First-principles data

ordered Sn0.25Ge0.75 (P3m1)
functional: GFN1-xTB (tight binding)
volume: 26.1 Å³/atom

NaLiTa2O6 (R3)
functional: GGA-PBE
hole mass (harmonic mean over directions): 2.496 m_e

LiV2O4 (P2_1/m), -4.5% uniaxial deformation along [001]
functional: GGA-PBE
volume: 10.6 Å³/atom
observed: unstrained LiV2O4 (Fd-3m): volume 10.00 Å³/atom (295 K, diffraction)

cubic perovskite SrVO3, (110) in-plane biaxial strain of -1.5%
functional: GGA-PBE
density: 5.446 g/cm³
mean distance to the nearest neighbour: 2.075 Å
shortest distance from O to its first shell of neighbours: 1.907 Å
longest distance from O to its first shell of neighbours: 1.931 Å
strain normal to the (110) plane: 0.991 %

KFe2PBr (I4mm), pressure: 2 GPa
functional: GGA-PBE
net magnetic moment: 1.02 μB/atom

Ag3AsO3 (R3c), (0001) in-plane biaxial strain of -2%
functional: GGA-PBEsol
volume: 13.5 Å³/atom

CdZnSn2O6 (R3)
functional: GGA-PBEsol
remark: doubtful
static dielectric constant: 13.7

rhombohedral Sb (R-3m), +1.2% biaxial strain in the (0001) plane
functional: PET-OMat-S (machine-learned potential)
remark: without LO-TO splitting
highest zone-center phonon frequency: 147 cm-1
observed: unstrained Sb (rhombohedral beta-phase (grey arsenic type), R-3m): highest zone-centre phonon 149.2 cm⁻¹ (Raman spectroscopy)